compound & space group & system & method & remark & calculated band gap [eV] & measured \\
\hline
γ-Ge₃N₄ & - & geometry optimized with r2SCAN & DD-RSH-CAM with spin-orbit coupling & - & 3.81 & - \\
Na2SrGeS4 & R3c & on the r2SCAN structure & an optimally tuned hybrid with spin-orbit coupling & - & 4.83 & band gap = 3.8 eV (powder, optical absorption edge) \\
K₂Ce(PO₄)₂ & I4₁/amd & - & r²SCAN0 & - & 4.40 & K2Ce(PO4)2 (P21/c): band gap = 2.46 eV (optical absorption) \\
cotunnite-type PbBr₂ & - & geometry: r2SCAN-rVV10 & r²SCANh & - & 4.15 & optical gap = 3.93 eV (8 K, two-photon excitation spectroscopy) \\
Ba3Ta2Se9 & P21/c & - & r²SCAN+rVV10, corrected for spin-orbit coupling & - & 1.48 & band gap = 1.6 eV (monoclinic Ba3TM2Se9 type, powder, 298 K, UV-vis diffuse reflectance) \\
In(OH)₃ & R-3 & geometry optimized with r2SCAN & B3LYP & - & 4.90 & In(OH)3 (Im-3): band gap = 5.15 eV \\
tetragonal TlInSe₂ & - & - & B3LYP & - & 1.89 & band gap = 1.1 eV \\
Rb3Nb2AsSe11 & Cc & on the r2SCAN+rVV10 structure & DD-r²SCANH with spin-orbit coupling & - & 2.22 & - \\
AlSb (aluminum antimonide) & - & geometry: r2SCAN-rVV10 & G0W0 from r²SCAN, plus r²SCAN's shift by spin-orbit coupling & - & 1.78 & band gap = 1.62 eV (cubic, 298 K) \\
CsBiGeS4 & P21/c & on the r2SCAN+rVV10 structure & DD-RSH-CAM with spin-orbit coupling & - & 2.69 & CsBiGeS4 (monoclinic): band gap = 2.28 eV \\
A-type La₂O₃ & - & - & HSE06+D3 & - & 5.29 & band gap = 5.5 eV \\
monoclinic KClO₃ & - & - & rev-vdW-DF2 & - & 5.32 & band gap = 8.0 eV (reflection and photoemission yield spectra) \\
PbFCl-type LaOCl & - & geometry optimized with r2SCAN & LC-ωPBE & - & 10.99 & - \\
BaNd₂CuO₅ (barium neodymium copper oxide) & P4/mbm & - & DFT-r2SCAN & 4f levels left out & 1.54 & - \\
NaCl (sodium chloride) & - & - & r²SCAN0 & - & 7.76 & band gap = 8.8 eV (single crystal, approximate, from Wannier-Mott exciton series limit) \\
beta-Na₂S₂ & P6₃/mmc & - & rev-vdW-DF2 & - & 1.17 & - \\
NaAlGe (sodium aluminum germanide) & P4/nmm & - & HSE06+D3 & - & 0.00 & - \\
CsYCdSe₃ (cesium yttrium cadmium selenide) & Cmcm & geometry: r2SCAN-rVV10 & DFT-HSE06 & - & 3.13 & optical gap = 2.54 eV (for light along the 11.1 Å axis, at an unstated temperature, by optical absorption, on a single crystal) \\
chalcopyrite-type ZnGeP₂ & - & geometry optimized with r2SCAN & mBJ & - & 1.81 & band gap = 2.0 eV (single crystal, absorption edge and electroreflectance) \\
Cs₂HgCl₄ (cesium mercury chloride) & Pnma & - & r²SCANh & - & 4.22 & - \\
Pb₄(BO₃)₂(SO₄) & P2₁/c & geometry optimized with r2SCAN & PBEsol-1/2 & - & 5.01 & band gap = 4.03 eV (monoclinic) \\
CuF (copper fluoride) & F-43m & - & rVV10 & - & 0.00 & - \\
K₃Cu₃Th₂S₇ (potassium copper thorium sulfide) & Cmcm & geometry optimized with r2SCAN & r²SCAN0 & - & 3.22 & optical gap = 2.49 eV (at an unstated temperature, by optical spectroscopy) \\
rutile TiO2 & P42/mnm & - & BLYP & - & 1.81 & band gap = 3.05 eV (rutile, crystalline) \\
wittichenite (BiCu₃S₃) & - & geometry optimized with r2SCAN & PBE0 & - & 2.39 & optical gap = 1.4 eV (direct forbidden Tauc fit, optical absorption) \\
Hg3Se2Br2 & C2/m & on the r2SCAN+rVV10 structure & LC-ωPBE & - & 7.00 & band gap = 2.22 eV (direct) \\
skutterudite IrAs₃ & - & - & B3LYP & - & 0.80 & - \\
2-MnP4 & P-1 & on the r2SCAN structure & HSE06 with spin-orbit coupling & - & 1.52 & MnP4 (monoclinic 8-layer (8L), C2/c): band gap = 0.28 eV (single crystal, thermal gap, twice the resistivity activation energy, resistivity vs temperature) \\
monoclinic SrCrO₄ & - & - & B3LYP & - & 4.64 & band gap = 2.44 eV (powder, UV-visible diffuse reflectance) \\
CdIn2S4 & Fd-3m & - & r²SCAN+D4 & - & 1.83 & band gap = 2.28 eV (300 K, indirect, absorption) \\
AlVTe₂O₈ & P2₁/c & geometry: r2SCAN-rVV10 & B3LYP & - & 4.28 & band gap = 2.9 eV (UV-vis diffuse reflectance) \\
Cs₂TeI₆ & Fm-3m & - & HSE06, corrected for spin-orbit coupling & - & 1.84 & optical gap = 1.59 eV (UV-vis reflectance) \\